Computed values

Compound & Space group & Method & Result & lab value \\
\hline
Bi2 O2 Te1 & I4/mmm & r2SCAN+rVV10 & magnetic moment 0.0 μB per atom & - \\
KCuO2 & Pnma & r2SCAN+U & V/N 18 Å^3/atom & KCuO2 (Cmcm): volume 17.33 Å³/atom (diffraction) \\